compound	space group	system	theory	result	lab value
Eu2Mn5B4	Fmmm	-	PBE+U	mean atomic volume 13 A^3/atom	-
ordered In$_{1.5}$Ga$_{0.5}$O$_{3}$	R3	(0001) plane strained biaxially by +2%, remaining dimensions unchanged	DFT (PBEsol)	theoretical smallest valence-to-conduction band gap at the same k-point 1.161 eV	-
Cd2SeTe	P3m1	+3% biaxial strain in the (0001) plane	DFT (PBE)	wavenumber of the lowest-lying optical phonon at the Brillouin zone centre (negative if imaginary) 30.01 cm⁻¹	-
MnFe$_{3}$	P4/mmm	-	DFT (PBEsol)	crystallographic density D$_{x}$ 8.613 g cm⁻³; average nearest-neighbor distance 2.406 angstrom; a-axis length 3.943 angstrom; lattice constant c 2.759 angstrom; ⟨d$_{NN}$⟩ (Mn site, 8-fold coordination) 2.406 angstrom	-
TlKNa$_{2}$F$_{6}$	Fm$\bar{3}$m	-	MS2	m$_{h}$* (harmonic average over directions) 1.931 m₀	-
C54 TiSi$_{2}$	-	(001) plane strained biaxially by +2%	PET-OMat-S (machine-learned potential)	strain energy per atom 9.370 meV per atom; mean in-plane stress σ$_{∥}$ (positive = tensile) 5.152 GPa	-
C40 VSi$_{2}$	-	-	DFT (LDA)	mean atomic volume 12 A^3/atom	volume = 12.82 Å³/atom (diffraction)
Ti$_{2}$BiLuO$_{6}$	P4/mmm	-	DFT (LDA)	mean atomic volume 11 A^3/atom	-